HfCoGa2 (I4mm): theory against experiment

Volume: calculated: r2SCAN meta-GGA 14.85 Å³/atom | experiment: 15.17 Å³/atom (diffraction)